Computed values

With r2SCANh, we obtain for the Te_Se defect in La₂OSe₂ in Ibam, No. 72 (1 in 12) a calculated widest gap near the Fermi level of 1.480 eV and a calculated gap between filled and empty levels of 1.480 eV.
With DD-RSH-CAM, we obtain for the S_O defect in aluminum vanadate in F4̄3m, No. 216 (1 in 16) a calculated widest gap near the Fermi level of 6.303 eV and a calculated gap between filled and empty levels of 6.303 eV.
With HSE06 hybrid DFT, we obtain for Al substituting for Si in Ge11Si in Pm (1 in 4) a calculated widest gap near the Fermi level of 0.659 eV and a calculated gap between filled and empty levels of 0.000 eV.
With HSE06 hybrid DFT, we obtain for the Pt_Mg defect (3-fold site) in hexagonal magnesium boron nitride (1 in 24) a calculated widest gap near the Fermi level of 1.262 eV and a calculated gap between filled and empty levels of 0.000 eV.
Calculations on S substituting for P in Al5P4Sb in I-4 (1 in 16) with r2SCAN+D3(BJ) yield a calculated widest gap near the Fermi level of 1.693 eV and a calculated gap between filled and empty levels of 0.000 eV.
Calculations on the neutral S_Pb defect (site 6 of 6) in Pb₃S₂Se in Cm, No. 8 (36-atom cell) with HSE06 hybrid DFT yield a calculated widest gap near the Fermi level of 0.783 eV and a calculated gap between filled and empty levels of 0.783 eV.
Calculations on the Bi_Ca defect in LiCaAlN₂ in P2₁/c, No. 14 (1 in 8) with AM05 yield a calculated widest gap near the Fermi level of 1.609 eV and a calculated gap between filled and empty levels of 0.166 eV.
With DSH, we obtain for Cr substituting for Ga in α-AgGaO2 in R-3m (14.3% Cr) a calculated widest gap near the Fermi level of 2.611 eV, a calculated gap between filled and empty levels of 2.611 eV, a net spin moment of the cell of 3 μB and a largest spin moment on one atom of 2.971 μB. In experiments on undoped AgGaO2 (α, delafossite, R-3m), the band gap is 2.38 eV.
With HSE06 hybrid DFT, we obtain for a neutral Tl vacancy (site 2 of 2) in Tl2O in R-3m (24-atom cell) a calculated widest gap near the Fermi level of 0.283 eV, a calculated gap between filled and empty levels of 0.268 eV, a net spin moment of the cell of 1 μB and a largest spin moment on one atom of 0.195 μB.
With WC, we obtain for CdSnGe₂O₇ in Imma, No. 74 a calculated widest gap near the Fermi level of 0.878 eV and a calculated gap between filled and empty levels of 0.878 eV.
Calculations on ramsdellite titanium dioxide with DD-RSH-CAM yield a calculated widest gap near the Fermi level of 5.254 eV and a calculated gap between filled and empty levels of 5.254 eV. Measurements on TiO2 (anatase, I41/amd) find a band gap of 3.2 eV.
Calculations on O substituting for P in Al5P2Sb3 in I-4m2 (1 in 10) with HSE06 hybrid DFT yield a calculated widest gap near the Fermi level of 0.532 eV, a calculated gap between filled and empty levels of 0.532 eV and a net spin moment of the cell of 1 μB.
Calculations on the neutral Cuᵢ defect in Ga₂Al₄N₃P₃ in P3m1, No. 156 (48-atom cell) with HSE06 hybrid DFT yield a calculated widest gap near the Fermi level of 0.252 eV and a calculated gap between filled and empty levels of 0.000 eV.
Calculations on ordered Cd₀.₅Hg₀.₅S in Pmc2₁, No. 26 with DFT (PBEsol) yield a calculated widest gap near the Fermi level of 0.268 eV and a calculated gap between filled and empty levels of 0.268 eV.
With HISS, we obtain for the Br_Cl defect (next to 2 Cd and 2 Sr) in SrPbCdO₂Cl₂ in Cm, No. 8 (1 in 8) a calculated widest gap near the Fermi level of 4.467 eV and a calculated gap between filled and empty levels of 4.467 eV.
With HSE06 hybrid DFT, we obtain for the neutral V_F defect in KMnF₂Cl₂ in C2/m, No. 12 (24-atom cell) (remark: not the ground state) a calculated widest gap near the Fermi level of 2.134 eV, a calculated gap between filled and empty levels of 2.134 eV, a net spin moment of the cell of 17 μB and a largest spin moment on one atom of 4.166 μB.
Calculations on Si substituting for Sn in CdSnPSb in P1 (1 in 10) with HSE06 hybrid DFT yield a calculated widest gap near the Fermi level of 0.734 eV and a calculated gap between filled and empty levels of 0.734 eV.
Calculations on a neutral P-on-Ga antisite (site 2 of 6) in Ga3PAs2 in P3m1 (36-atom cell) with B1WC yield a calculated widest gap near the Fermi level of 0.736 eV and a calculated gap between filled and empty levels of 0.736 eV.
With r2SCAN meta-GGA, we obtain for the neutral V_La defect in KLaGeS₄ in P2₁, No. 4 (28-atom cell) a calculated widest gap near the Fermi level of 2.489 eV and a calculated gap between filled and empty levels of 0.000 eV. In the lab, undoped KLaGeS4 (monoclinic, P21) shows a band gap of 3.4 eV.
With r2SCANh, we obtain for Cd₂Sn₃ZnO₆ in Cm, No. 8 a calculated widest gap near the Fermi level of 0.669 eV and a calculated gap between filled and empty levels of 0.537 eV.
Calculations on the Te_Ca defect in calcium orthostannate in Pbam, No. 55 (1 in 8) with r2SCANh yield a calculated widest gap near the Fermi level of 2.650 eV and a calculated gap between filled and empty levels of 2.650 eV. Measurements on undoped Ca2SnO4 (Pbam) find a band gap of 5.05 eV.
Calculations on Cd substituting for As (6-fold site) in As2SSe2 in C2/m (1 in 12) with HSE06+D3(BJ) yield a calculated widest gap near the Fermi level of 1.261 eV and a calculated gap between filled and empty levels of 0.000 eV. In the lab, undoped As2SSe2 (amorphous) shows an optical gap of 1.94 eV.
Calculations on the Bi_As defect in B3 aluminum arsenide (3.7% Bi) with revPBE0 yield a calculated widest gap near the Fermi level of 2.776 eV and a calculated gap between filled and empty levels of 2.776 eV. In experiments on undoped AlAs (F-43m), the band gap is 2.15 eV (300 K).
Calculations on silver ditungstate in P1̄, No. 2 with HSE06 hybrid DFT yield a calculated widest gap near the Fermi level of 3.679 eV and a calculated gap between filled and empty levels of 3.679 eV.
With DD-RSH-CAM, we obtain for the neutral V_Al defect (6-fold site) in MgGaAlO₄ in Cm, No. 8 (28-atom cell) (remark: doubtful) a calculated widest gap near the Fermi level of 1.668 eV.
Calculations on a neutral Ba interstitial in Ba2SrBr6 in P31m (27-atom cell) with DFT (PBEsol) yield a calculated widest gap near the Fermi level of 3.375 eV and a calculated gap between filled and empty levels of 0.000 eV.
With HSE06+D3(BJ), we obtain for the neutral V_S defect in WSSe in Pnma, No. 62 (24-atom cell) a calculated widest gap near the Fermi level of 0.945 eV and a calculated gap between filled and empty levels of 0.945 eV. Experimentally, WSSe (P3m1) has an optical gap of 1.89 eV (film, 1 layer, 4 K, reflectance contrast and photoluminescence).
Calculations on P substituting for S (site 3 of 3) in In7GaSe5S3 in P3m1 (1 in 12) with HSE06+D3(BJ) yield a calculated widest gap near the Fermi level of 0.575 eV, a calculated gap between filled and empty levels of 0.195 eV, a net spin moment of the cell of 1 μB and a largest spin moment on one atom of 0.328 μB.
With r2SCAN meta-GGA, we obtain for MgScSnN3 in Cc a calculated widest gap near the Fermi level of 2.627 eV and a calculated gap between filled and empty levels of 2.627 eV.
Calculations on rubidium carbodiimide in C2/m, No. 12 with HSE06 hybrid DFT yield a calculated widest gap near the Fermi level of 4.061 eV and a calculated gap between filled and empty levels of 4.061 eV.
Calculations on a neutral Pd interstitial in K2PdS2 in Cmc21 (30-atom cell) with TASK yield a calculated widest gap near the Fermi level of 1.229 eV and a calculated gap between filled and empty levels of 1.229 eV.
With HSE06 hybrid DFT, we obtain for the neutral Hᵢ defect in ZrSi₂C₃ in Pmm2, No. 25 (24-atom cell) a calculated widest gap near the Fermi level of 0.532 eV and a calculated gap between filled and empty levels of 0.000 eV.